{"formula": "3C-CSi", "case": "at 6 GPa", "xc": "PBEsol", "theoretical smallest valence-to-conduction band gap at the same k-point [eV]": 4.469, "experiment": "CSi (cubic, F-43m) at ambient pressure: smallest direct gap 6.0 eV (300 K)"}
{"formula": "Al2As2GaP", "sg": "I-4m2", "xc": "HSE06@PBE", "theoretical smallest valence-to-conduction band gap at the same k-point [eV]": 2.154}
{"formula": "PtS", "sg": "P42/mmc", "case": "-4.5% biaxial strain in the (001) plane", "xc": "HSE06@PBE", "theoretical smallest valence-to-conduction band gap at the same k-point [eV]": 1.317, "experiment": "PtS (tetragonal, B17, P42/mmc): band gap 0.64 eV (polycrystal, thermal gap, p-type)"}
{"formula": "cassiterite (O2Sn)", "case": "at 6 GPa", "xc": "LDA", "theoretical smallest valence-to-conduction band gap at the same k-point [eV]": 1.428, "experiment": "O2Sn (P42/mnm): band gap 3.6 eV (n-type)"}
{"formula": "F2Hg", "sg": "Fm-3m", "case": "-2.4% uniaxial strain along [111]", "xc": "GW (G₀W₀@PBE)", "theoretical smallest valence-to-conduction band gap at the same k-point [eV]": 2.579}
{"formula": "zinc-blende BP", "sg": "F-43m", "case": "+1.6% uniaxial strain along [001]", "xc": "PBE0@PBE", "theoretical smallest valence-to-conduction band gap at the same k-point [eV]": 4.865, "experiment": "BP (F-43m): smallest direct gap 4.25 eV (film, photo- and electroreflectance)"}
{"formula": "GaN2Sc", "sg": "P3m1", "case": "+3% biaxial strain in the (0001) plane, other dimensions held", "xc": "RPBE", "theoretical smallest valence-to-conduction band gap at the same k-point [eV]": 1.568}
{"formula": "GeHfNi", "sg": "F-43m", "case": "-2.4% biaxial strain in the (001) plane", "xc": "GW (G₀W₀@PBEsol)", "theoretical smallest valence-to-conduction band gap at the same k-point [eV]": 1.784}